DFT results

r2SCAN gives Al2Cu3Ru (Cmmm, No. 65) a V/N of 13 Å³ per atom. PBEsol gives AlCsSe2 (Ama2, No. 40) an electron effective mass m* of 0.31 mₑ. PBEsol gives HfZrSnC (P-6m2) a lowest optical-branch frequency at the BZ center (negative for an imaginary mode) of 59.41 cm⁻¹, a phonon-limited basal-plane resistivity at 300 K of 14.06 μΩ·cm, a phonon resistivity ρph parallel to c at T = 300 K of 39.94 μΩ·cm, an electron-phonon coupling constant λ of 0.393 and a mean free path le of conduction electrons at 300 K of 9.121 nm. PET-OMAD-S (machine-learned potential) gives CdKP (P-6m2, No. 187) a B0 of 31 GPa. r2SCAN predicts that InNdO (P4/nmm, No. 129) has a magnetic moment per atom of 1.1 μ_B/atom. PBEsol gives ilmenite-type MnNiO3 a heat of formation of -1.4 eV/atom. B3PW91 gives HfS4Zr (P-3m1, No. 164) (+0.75% equibiaxial strain in (0001)) a calculated band-gap energy of 2.1 eV. r2SCAN gives BaMg2S3 (Immm, No. 71) a hole conductivity effective mass (directional harmonic mean) of 0.541 mₑ. LDA predicts that RbGeH3 (rubidium germyl) (P2_1/m, No. 11) has a heat of formation of -0.2 eV/atom. PBEsol on HSE06 bands + spin-orbit coupling gives wurtsalt ZnZrN2 (P3m1) (at 10 GPa) a mean mobility of electrons over crystal directions at 300 K of 12.27 cm² V⁻¹ s⁻¹, a basal-plane electron mobility at 300 K of 17.56 cm² V⁻¹ s⁻¹, a μe along c at 300 K of 1.685 cm² V⁻¹ s⁻¹, a 300 K hole mobility μp, avg. over crystal directions of 130.6 cm² V⁻¹ s⁻¹, a basal-plane μp at 300 K of 161.4 cm² V⁻¹ s⁻¹ and a hole mobility along the c axis at 300 K of 69.12 cm² V⁻¹ s⁻¹. r2SCAN gives ZnTe (F-43m) (+0.5% uniaxial strain along [111]) a V/N of 29 Å³ per atom. In experiments on unstrained ZnTe (F-43m), the volume is 28.22 Å³/atom (diffraction). LDA predicts that KMgO2Rb (I4mm, No. 107) has a heat of formation of -1.7 eV/atom. r2SCAN+rVV10 gives GaMn (Pm-3m, No. 221) an electronic density of states near the Fermi level (within about 0.2 eV) of 0.545 states/eV per atom, an average vF of 4.921 10⁵ m/s, a near-EF spin polarization of -56.50 % and a largest local magnetic moment (spin contribution) of 3.488 μB. r2SCAN predicts that Zr2BiSb (R3m) (-0.75% uniaxial strain along [0001]) has an electronic density of states near the Fermi level (within about 0.2 eV) of 0.287 states/eV per atom, an average vF of 2.925 10⁵ m/s, an E_strained − E_unstrained of 0.321 meV per atom and a uniaxial tensile stress (negative in compression) of -0.551 GPa. r2SCAN gives PS2SeTeTl (P1, No. 1) a V/N of 30 Å³ per atom. optB88-vdW predicts that GaI6In (C2, No. 5) has a lowest optical-branch frequency at the BZ center (negative for an imaginary mode) of -39.76 cm⁻¹.